Q: What does GGA-PBEsol give for monoclinic SnSi₂O₆ in C2?
A: The mean electron effective mass is 0.56 electron masses.

Q: What does GGA-PBE give for trigonal In₃Ga₃N₄As₂ in P3m1 (+0.5% biaxial strain in the (10-10) plane)?
A: The lattice constant c is 18.25 Å, the density is 5.915 g/cm³, the mean distance to the nearest neighbour is 2.197 Å, the shortest distance from As to its first shell of neighbours is 2.370 Å, the longest distance from As to its first shell of neighbours is 2.536 Å and the strain normal to the (10-10) plane is -0.392 %.

Q: What does PET-OMat-S (machine-learned potential) give for cubic Ag₂AuBi in F4̄3m?
A: The elastic constant C11 is 60.16 GPa, the elastic constant C12 is 77.96 GPa and the elastic constant C44 is 10.83 GPa.

Task: estimate the GGA-PBEsol result for cubic SrTiO3 in Pm-3m (started as Pm-3m).
Answer: bulk modulus 185 GPa
Measurements on SrTiO3 (Pm-3m) find a bulk modulus of 174.2 GPa (cubic perovskite, calculated from measured elastic constants).

Q: What does HSE give for trigonal ScLuO₃ in P3m1 (+0.8% biaxial strain in the (0001) plane)?
A: The calculated smallest direct gap is 5.800 eV.

Q: What does r²SCAN give for hexagonal W₂AlN in P6₃/mmc (on the lattice of Ti2AlN)?
A: The density of states at the Fermi level is 0.782 states/eV per atom.

Q: What does PBE+D3(BJ) give for a sheet of ZnSnBr6?
A: The electron affinity is 5.0 eV.

Q: What does Stillinger-Weber (force field) give for 6H-ZnSe (started as P63mc)?
A: The volume is 23 Å³ per atom.
As measured, ZnSe (F-43m) has a volume of 22.55 Å³/atom (diffraction).

Q: What does MACE-MPA-0 (machine-learned potential) give for rhombohedral ordered In₀.₅Al₀.₅Sb in R3m (at 8 GPa)?
A: The volume is 29 Å³ per atom.

Q: What does GGA-PBE give for rhombohedral Zn₂SnSiO₆ in R3?
A: The volume is 10 Å³ per atom.

Q: What does LDA give for wurtzite GaN in P63mc (+1% uniaxial strain along [11-20])?
A: The hole mass (harmonic mean over directions) is 0.424 m_e.
Experiment gives unstrained GaN (hexagonal, P63mc) a hole mass of 0.6 m_e (298 K).

Q: What does PET-MAD-S 1.6 (machine-learned potential) give for Ba2ZrTiO6 in P4mm (+2% uniaxial strain along [100], other dimensions held) (remark: without LO-TO splitting)?
A: The highest zone-center phonon frequency is 715 cm⁻¹.

Task: estimate the r²SCAN result for tetragonal HfO₂ in P4₂/nmc.
Answer: volume 11 Å³ per atom
In experiments on HfO2 (P21/c), the volume is 11.53 Å³/atom (diffraction).

Task: estimate the r²SCAN result for trigonal LaCrTeO₆ in P3̄1c.
Answer: volume 13 Å³ per atom

Task: estimate the GGA-PBEsol result for Cs2LiAsBr6 in P4/mmm.
Answer: density of states within about 0.2 eV of the Fermi level 0.216 states/eV per atom

Q: What does LDA give for wurtzite InSb (+0.75% uniaxial strain along [1-100])?
A: The lowest optical phonon at the zone centre (negative if imaginary) is 29.97 cm⁻¹.

Q: What does MACE-MPA-0 (machine-learned potential) give for Y3AlN4 in P-43m?
A: The volume is 16 Å³ per atom.

Q: What does PET-OMat-S (machine-learned potential) give for rhombohedral ordered Ge₀.₂Si₀.₈C in R3m (+3% biaxial strain in the (0001) plane)?
A: The volume is 11 Å³ per atom.

Q: What does PET-OMat-S (machine-learned potential) give for monoclinic SnSi₅Ge₆ in Pm?
A: The lowest optical phonon at the zone centre (negative if imaginary) is 46.41 cm⁻¹.

Q: What does RPBE give for CoPt2Al in P3m1 (at 10 GPa)?
A: The density of states within about 0.2 eV of the Fermi level is 0.962 states/eV per atom, the mean Fermi velocity is 3.093 10⁵ m/s, the spin polarisation near the Fermi level is -39.48 % and the largest spin moment on one atom is 1.176 μB.

Task: estimate the LDA result for trigonal Cu₂CdSnO₄ in P3̄m1 (+1.5% biaxial strain in the (0001) plane).
Answer: net magnetic moment 0.1 μB per atom

Task: estimate the GGA-PBEsol result for BaSb2 in P21/m.
Answer: formation energy -0.8 eV per atom

Q: What does GGA-PBEsol give for rhombohedral NaBe₂BO₃F₂ in R32 (at 5 GPa)?
A: The volume is 9 Å³ per atom.
In the lab, NaBe2BO3F2 (C2) at ambient pressure shows a volume of 10.66 Å³/atom (diffraction).

Q: What does GGA-PBEsol give for monoclinic Ga₆PAs₃Sb₂ in Cm?
A: The density is 6.281 g/cm³, the mean distance to the nearest neighbour is 2.562 Å, the lattice constant a is 5.581 Å, the lattice constant b is 5.326 Å, the lattice constant c is 16.33 Å and the β of the conventional cell is 91.68 °.